DFT results

Task: estimate the SCAN result for a thin (110)-oriented layer of SrS (around 8 angstroms thick, outermost strontium swapped out for calcium).
Answer: electron affinity 2.13 eV

Task: estimate the LDA result for a freestanding sheet of β-InSe (3-layer slab).
Answer: electron affinity 4.85 eV
Experimentally, InSe (layered, R3m) has an electron affinity of 4.45 eV (few layers).

Q: What does rVV10 give for a freestanding sheet of monoclinic Sn$_{2}$Pt$_{2}$S$_{3}$Se$_{5}$ [Pm, #6] (1-layer) (remark: doubtful)?
A: The electron affinity is 4.68 eV.

Q: What does PBEsol give for the (11-20) surface of AlBN2 [P3m1] (7.1 Å film)?
A: The electron affinity is 2.58 eV.